DFT results

compound, space group, case, theory, remark, result, measured
orthorhombic BaSi2, Pnma, -, Boltzmann equation in r2SCAN, -, "share of the lattice thermal conductivity that is tunnelling between modes at 300 K by the Boltzmann equation in r2SCAN 7.00 %; ratio of the lattice thermal conductivity in r2SCAN at 300 K in the best direction to that in the worst 1.22; lattice thermal conductivity in r2SCAN at 300 K in the worst direction 1.31 W/(m K); mean width of the phonons, as a share of their frequency, in r2SCAN at 300 K 2.4 %; mean lattice thermal conductivity at 300 K by the Boltzmann equation in r2SCAN 1.44 W/(m K)", "thermal conductivity = 1.38 W/(m K) (polycrystal, 295 K)"
Ca3Al3N5, "P-1, #2", -, r2SCAN meta-GGA, -, density 3.11 g/cm³; energy above competing phases -6 meV/atom; cohesive energy 5.13 eV/atom, -
TlMnF4, "C2/c, #15", -, "r2SCAN+U, with HSE06's ε∞", -, static dielectric constant 14.0, -
LiPbP3O9, P-1, (001) surface, r2SCAN+rVV10, -, surface energy 0.56 J/m², -
CsI2F, "P4/mmm, #123", -, G0W0 from r2SCAN (with r2SCAN's spin-orbit coupling added), -, calculated least direct gap by G0W0 with spin-orbit coupling 3.09 eV; calculated excess of the least direct gap over the band gap by G0W0 with spin-orbit coupling 0.00 eV, -
LaTh3Sb4, "Cmmm, #65", -, r2SCAN meta-GGA, -, plasma energy in r2SCAN 4.17 eV; resistivity at 300 K of a square wire 8 nm wide in r2SCAN 35.8 μΩ cm; phonon-limited resistivity at 77 K by Ziman's formula in r2SCAN 4.68 μΩ cm; Drude lifetime of the electrons at 300 K in r2SCAN 12.4 fs; rise of the phonon-limited resistivity with temperature at 300 K in r2SCAN 0.345 % per K; ratio of the highest to the lowest resistivity by direction 1.05, -
Sc3SiSe2, "C2/c, #15", -, r2SCAN+rVV10, -, bulk modulus 87 GPa, -
Th3CoPd2, "P21/m, #11", -, r2SCAN meta-GGA, -, mean ε2 of the transitions between bands from 800 to 2500 nm 53.2; mean absorption of a small sphere in water from 700 to 1350 nm 4.1 μm² per μm³; mean absorption of a small sphere in water from 400 to 700 nm 15.6 μm² per μm³, -
Os2Ge3, "Pbcn, #60", temperature: 300, Boltzmann equation in PBEsol, -, "mean lattice thermal conductivity at 300 K by the Boltzmann equation in PBEsol 3.88 W/(m K); lattice thermal conductivity in its worst direction at 300 K by the Boltzmann equation in PBEsol 3.35 W/(m K); ratio of the best direction's lattice thermal conductivity to the worst's at 300 K by the Boltzmann equation in PBEsol 1.35; mean width of the phonons, as a share of their frequency, at 300 K by the Boltzmann equation in PBEsol 1.36 %; share of the lattice thermal conductivity that is tunnelling between modes at 300 K by the Boltzmann equation in PBEsol 10.48 %", -
ScTa4C4, "C2/m, #12", -, r2SCAN meta-GGA, -, formation energy -0.77 eV per atom, -
Zn2SiTe4, I-42m, -, HSE06 hybrid DFT, -, calculated band gap 2.03 eV, -
LaPS, "Pnma, #62", -, r2SCAN meta-GGA, -, density 4.78 g/cm³; energy above competing phases -66 meV/atom; cohesive energy 5.33 eV/atom, -
nadorite (PbSbO2Cl), -, -, r2SCAN+rVV10, -, bulk modulus 62 GPa, -
β-PbO2, -, -, r2SCAN meta-GGA, -, volume 14.2 Å³ per atom, volume = 13.87 Å³/atom (diffraction)
Li2Ti4O9, "C2/m, #12", -, HSE06 hybrid DFT, -, calculated band gap 4.93 eV, -
Bi2Ta3S6, P63/mcm, -, r2SCAN meta-GGA, -, shear modulus 29 GPa; Young's modulus 76 GPa, -
Cd2Nb2O7(110) surface, "Fd-3m, #227", -, r2SCAN meta-GGA, -, surface energy 1.24 J/m², -
Pd9Te4, "P21/c, #14", -, r2SCAN meta-GGA, -, density 10.29 g/cm³; energy above competing phases 7 meV/atom; cohesive energy 3.85 eV/atom; states at Fermi level 0.36 per eV per atom, density = 10.25 g/cm³ (telluropalladinite)
NbCoSi, "Pnma, #62", -, r2SCAN meta-GGA, -, formation energy -0.69 eV per atom, -
Sc4PtGa3, "Pmm2, #25", -, r2SCAN meta-GGA, -, ratio of the second-greatest to the greatest of the three principal plasma energies 0.50; share of sunlight that a flat surface absorbs 43 %; transmittance of daylight through a film 10 nm thick 34 %; plasmonic quality −ε1/ε2 at 633 nm 0.30; reflectance at 633 nm 57 %; contrast of the reflectance between polarisations at 633 nm 8 points, -
1H-CaAlSi, -, -, r2SCAN meta-GGA, -, logarithmic mean energy of the phonons that couple in r2SCAN 10.9 meV; London penetration depth without defects in r2SCAN 62 nm; coherence length without defects in r2SCAN 99 nm; spread of the superconducting gap over the Fermi surface in r2SCAN 65 %; product of λ and the phonons' mean square energy in r2SCAN 230 meV², -
LiSrGa4, "P-6m2, #187", -, r2SCAN meta-GGA, -, density 5.06 g/cm³; energy above competing phases 30 meV/atom; cohesive energy 2.90 eV/atom; states at Fermi level 0.33 per eV per atom, -
NaFeSnO4, "Pmc21, #26", -, r2SCAN+U, without scattering by spins, lattice thermal conductivity along a at 300 K by the Boltzmann equation in r2SCAN+U 11.62 W/(m K); lattice thermal conductivity along b at 300 K by the Boltzmann equation in r2SCAN+U 4.47 W/(m K); lattice thermal conductivity along c at 300 K by the Boltzmann equation in r2SCAN+U 4.38 W/(m K); lattice thermal conductivity in its best direction at 300 K by the Boltzmann equation in r2SCAN+U 11.62 W/(m K); mean lattice thermal conductivity with one isotope of each element at 300 K by the Boltzmann equation in r2SCAN+U 6.88 W/(m K), -
Zr2Ni6Cu(26-1) surface, "C2/m, #12", non-spin-polarized, r2SCAN meta-GGA, -, work function 4.03 eV, -